Simulation summary

Compound	Symmetry	System	Theory	Remark	Result	lab value
trigonal In4Al2P3As3	P3m1, trigonal	-	HSE06	-	strong optical absorption onset E_onset at 10 μm⁻¹ 2.861 eV; reflectance at 589 nm 28.65 %; refractive index n (λ = 589 nm) 3.295; imaginary refractive index (589 nm) 0.161; refractive index n (λ = 193 nm) 1.573; imaginary refractive index (193 nm) 2.833	-
orthorhombic Lu2S3	Pnma, orthorhombic	with the lattice vectors of Sb2S3	HSE06+D3(BJ)	-	strong optical absorption onset E_onset at 10 μm⁻¹ 3.364 eV; reflectance at 589 nm 22.64 %; refractive index n (λ = 589 nm) 2.815; refractive index n (λ = 193 nm) 2.368; imaginary refractive index (193 nm) 2.225	-
monoclinic C6Cl4S4	P21/c, monoclinic	-	PET-MAD-S 1.6+D3(BJ) (machine-learned potential)	-	incompressibility 10 GPa	-
Na2ScBiSe2S2	P2/m	-	vdW-DF-cx	-	atomic volume 23.4 Å3/atom	-
Hf4FeCu3	Pmmm	+1.6% biaxial strain in the (001) plane	PET-OMat-S (machine-learned potential)	-	atomic volume 16.8 Å3/atom	-
trigonal SrHOCl	P3m1, trigonal	-	AM05	doubtful: it includes the strain energy of another functional's geometry	energy difference ΔE with respect to the C2/m phase 21.55 meV/atom	-
In2AlAs3	I4/mmm	-	PBEsol	-	formation energy from the elements -0.09 eV atom⁻¹	-
tetragonal Ti2Zr2O	P4/mmm, tetragonal	+0.8% isotropic strain within the (110) plane	r2SCAN	-	DOS within ~0.2 eV of EF 0.981 states/eV per atom; ΔE vs. the undeformed cell 1.552 meV/atom; mean biaxial stress (tension positive) 2.038 GPa	-
hexagonal BaRh3Zn2	P6/mmm, hexagonal	-2.4% isotropic strain within the (0001) plane	OFR2	doubtful: the average over energy may be far from the value at the Fermi level itself, and can even change the other way	DOS within ~0.2 eV of EF 1.100 states/eV per atom	-
Ta2CrFeRu2	C2/m	+3% uniaxial strain along [100]	PBEsol+DMFT	-	largest persistent d-electron local moment in the paramagnet 0.990 μB; largest instantaneous d-electron local moment 2.094 μB; quasiparticle mass renormalization 1.565	-
tetragonal Pb	I4/mmm, tetragonal	-	MN15-L	-	DOS within ~0.2 eV of EF 0.528 states/eV per atom; Fermi-surface average of vF 14.29 10⁵ m/s	-
monoclinic YbYO4	Cm, monoclinic	-	HSE06	4f levels left out	calculated smallest direct gap 6.041 eV; mh* (harmonic average over directions) 1.835 m0	-
tetragonal ordered HfSi0.5Ge0.5O4	I-4m2, tetragonal	-	HSE06	-	calculated smallest direct gap 6.967 eV; mh* (harmonic average over directions) 2.661 m0; 50th-percentile optical transition energy 11.93 eV	-
Mo6Al7	R-3m	-	M06-SX	-	DOS within ~0.4 eV of EF 0.372 states/eV per atom	-
trigonal Zr2VS4Se2	P3m1, trigonal	2 GPa	r2SCAN+D3(BJ)	-	cell parameter a 3.468 Å; lattice constant c 18.42 Å; mass density 4.497 g/cc; mean NN distance 2.541 Å; smallest first-neighbour distance of zirconium 2.547 Å; longest Zr–neighbour distance in the first coordination sphere 2.553 Å	-
Pb2CdSnS4	R-3m	-	HSE06	-	calculated smallest direct gap 0.806 eV	-
tetragonal BaCu2P2	I4/mmm, tetragonal	-	PET-OMat-S (machine-learned potential)	-	atomic volume 19.4 Å3/atom	-
rhombohedral SnSe2	R-3m, rhombohedral	-	LDA	-	atomic volume 25.0 Å3/atom	SnSe2 (P-3m1): volume = 25.64 Å³/atom (diffraction)
monoclinic TaNb2Ni2Al7	Cm, monoclinic	16 GPa	r2SCAN	-	atomic volume 13.7 Å3/atom	-
tetragonal FeRu3	I4/mmm, tetragonal	-	PBEsol	not the ground state	incompressibility 275 GPa	-
tetragonal LiO2	P42/mnm, tetragonal	-	r2SCAN	-	DOS within ~0.2 eV of EF 0.880 states/eV per atom; energy difference ΔE with respect to the Pnnm phase 205.7 meV/atom	-
rhombohedral ordered Cd0.2Hg0.2Zn0.6Se	R3m, rhombohedral	-	PBEsol	-	formation energy from the elements -0.52 eV atom⁻¹	-
tetragonal Rh6CoNiAl8	I4/mmm, tetragonal	-1.5% isotropic strain within the (001) plane	r2SCAN	-	atomic volume 12.6 Å3/atom	-
HfAuF6	R-3	-	r2SCAN	-	atomic volume 15.3 Å3/atom	-
tetragonal NbPt5Cu2	I4/mmm, tetragonal	-	r2SCAN	-	atomic volume 14.6 Å3/atom	-
orthorhombic Ca2BiInS5	Cmc21, orthorhombic	-	GAM	-	calculated smallest direct gap 2.185 eV	-
Ta4VCr5	P4/mmm	-	PBEsol	-	atomic volume 13.9 Å3/atom	-
cubic VPtPdCu	F-43m, cubic	-	HSE06	-	DOS within ~0.2 eV of EF 0.607 states/eV per atom; Fermi-surface average of vF 2.971 10⁵ m/s	-
triclinic KAuSe2O8	P-1, triclinic	-	LDA	doubtful	mh* (harmonic average over directions) 4.149 m0	-
monoclinic Mg2Cd4Se2S3Te	Cm, monoclinic	+1.8% [100]/[010] shear strain	evGW@r2SCAN	-	calculated smallest direct gap 2.456 eV	-
TiVPtS6	Cm	-2% biaxial strain in the (010) plane	r2SCAN+rVV10	-	maximum atom-resolved spin moment 1.178 μB	-
trigonal RaMnSO6	P312, trigonal	6 GPa	r2SCAN	-	magnetic moment 0.33 μ_B/atom	-